Task: estimate the PET-OMat-S (machine-learned potential) result for Ni3Sn-type InTi₃ (+1% (0001) biaxial strain).
Answer: ΔE vs. the undeformed cell 1.997 meV atom⁻¹ and ⟨σ∥⟩ (tension positive) 1.722 GPa

Task: estimate the HSE06 hybrid DFT result for AsNi₃Sr₄ [Pmm2].
Answer: volume 27 Å³/atom

Task: estimate the GGA-PBEsol result for YTiAu6 [Pmm2].
Answer: electronic density of states near the Fermi level (within about 0.2 eV) 0.511 states/eV per atom, arithmetic mean of the Voigt and Reuss shear moduli 44.89 GPa, modulus of elasticity (Hill average) 122.1 GPa, Poisson's ratio νH in the Hill approximation 0.360, longitudinal acoustic velocity (polycrystalline average) 3.658 km/s and vt (polycrystal) 1.708 km/s

Task: estimate the PET-MAD-S 1.6 (machine-learned potential) result for NaBi2S3F [P21/m].
Answer: B0 37 GPa

Q: What does MACE-MPA-0 (machine-learned potential) give for AgMnS₄Ti [Imma] (-1.5% (001) biaxial strain)?
A: The volume is 20 Å³/atom.

Q: What does DFT-LDA give for STi [P6̄m2]?
A: The electronic density of states near the Fermi level (within about 0.2 eV) is 0.192 states/eV per atom and the ⟨vF⟩ is 2.247 10⁵ m/s.

Q: What does HSE06 hybrid DFT give for ScTe₄Tl₂Y [P2/m]?
A: The ΔEf is -1.2 eV per atom.

Q: What does PET-OMAD-S (machine-learned potential) give for Bi₂GaSc [Ama2]?
A: The volume is 28 Å³/atom.

Task: estimate the PET-OMAD-S+D3(BJ) (machine-learned potential) result for Al₂C₆Cl₁₀N₂S₄ [P1̄].
Answer: volume 21 Å³/atom
Measurements on it find a volume of 22.63 Å³/atom (293 K, diffraction).

Task: estimate the r2SCAN meta-GGA result for Hf₅Mg [P6̄2m].
Answer: electronic density of states near the Fermi level (within about 0.2 eV) 0.775 states/eV per atom

Task: estimate the rev-vdW-DF2 result for SSe₇TaW₃ [Cm].
Answer: ΔEf -0.7 eV per atom

Task: estimate the MS-B86bl result for Mn₅Ni [P6̄2m].
Answer: volume 10 Å³/atom

Q: What does rVV10 give for 2H-NbSe₂?
A: The electronic density of states near the Fermi level (within about 0.2 eV) is 1.011 states/eV per atom.

Task: estimate the GGA-PBEsol result for MoP₂ [Pa3̄].
Answer: volume 17 Å³/atom

Q: What does DFT-LDA give for CaCoNiSi₂ [I4̄]?
A: The calculated VBM–CBM gap is 0.0 eV.

Q: What does GGA-PBEsol give for γ-MnS (up-down-up-down spin configuration)?
A: The magnetic moment is 0.0 μ_B/atom.

Q: What does PET-OMat-S (machine-learned potential) give for Au₂CdS₄Si [Pmn2₁]?
A: The ΔEf is -0.4 eV per atom.

Task: estimate the MACE-MPA-0 (machine-learned potential) result for BaO₆SrZr₂ [Amm2].
Answer: lowest optical phonon frequency at Γ (imaginary shown as negative) -38.99 cm⁻¹

Q: What does GGA-PBEsol give for AuCo₂Sn [P4/mmm] (+2% (100) biaxial strain)?
A: The lowest optical phonon frequency at Γ (imaginary shown as negative) is 81.45 cm⁻¹.

Task: estimate the r2SCAN meta-GGA result for AgLa₅S₈ [I4̄] (-0.8% (100) biaxial strain).
Answer: ΔE vs. the undeformed cell 1.306 meV atom⁻¹ and ⟨σ∥⟩ (tension positive) -1.081 GPa

Q: What does r2SCAN meta-GGA give for Ge3Sn4C3 [R3m]?
A: The volume is 19 Å³/atom.

Q: What does r2SCAN meta-GGA give for Au₂HgS₃SeSi [Cm] (constrained to the Ag₂HgSiS₃Se lattice)?
A: The hole effective mass (harmonic mean over directions) is 0.420 m_0, the arithmetic mean of the Voigt and Reuss shear moduli is 9.74 GPa, the modulus of elasticity (Hill average) is 26.95 GPa, the Poisson's ratio νH in the Hill approximation is 0.384 and the longitudinal acoustic velocity (polycrystalline average) is 2.687 km/s.

Q: What does mTASK give for CoPt₃ [Pm3̄m] (+2% biaxial (110) strain at constant perpendicular cell length)?
A: The electronic density of states near the Fermi level (within about 0.2 eV) is 0.722 states/eV per atom, the ⟨vF⟩ is 4.502 10⁵ m/s, the spin polarization near EF is -10.10 % and the max. atomic spin moment ms is 2.442 Bohr magnetons.
Measurements on unstrained CoPt3 (Pm-3m) find an ordered moment of 1.64 μB (for Co, polarized neutron diffraction).

Q: What does rev-vdW-DF2 give for Ti3SiC4 [P-6m2]?
A: The ΔEf is 0.2 eV per atom.

Task: estimate the r2SCAN meta-GGA result for Mg₂O₆Sn₃Zn [Pm].
Answer: calculated minimum vertical band gap 1.634 eV

Task: estimate the GGA-PBEsol result for Ir₅Pd₂RhZr₈ [Cm] (constrained to the Zr₈Ir₅RhCo₂ lattice).
Answer: electronic density of states near the Fermi level (within about 0.4 eV) 0.666 states/eV per atom

Q: What does OFR2 give for rhombohedral GeTe (+4.5% shear, axes [11̄00] and [112̄0])?
A: The ΔE vs. the undeformed cell is 7.404 meV atom⁻¹ and the σ_shear is 1.898 GPa.

Q: What does PET-OMat-S (machine-learned potential) give for Co₃IrN [Pm3̄m]?
A: The lowest optical phonon frequency at Γ (imaginary shown as negative) is 85.75 cm⁻¹.

Q: What does DFT-LDA give for BaCa₂NP [P4/mmm] (external pressure of 1.5 GPa)?
A: The volume is 23 Å³/atom.

Q: What does HSE06 hybrid DFT give for O₃Sc₂ [Pbca]?
A: The calculated minimum vertical band gap is 5.822 eV.
In experiments on O3Sc2 (bixbyite, Ia-3), the band gap is 6.3 eV.

Q: What does r2SCAN meta-GGA give for ZrFe2In [P4/mmm] (remark: doubtful: it relaxed to a cell whose proportions differ from the given one's by over 8%; without LO-TO splitting)?
A: The maximum zone-center phonon frequency (no LO-TO splitting) is 223 cm⁻¹.

Q: What does SevenNet-0 (machine-learned potential) give for alpha-AgGaO2 [R-3m]?
A: The B0 is 128 GPa.
Measurements on it find a bulk modulus of 169 GPa (3-layer polytype, powder, synchrotron XRD to 9.7 GPa).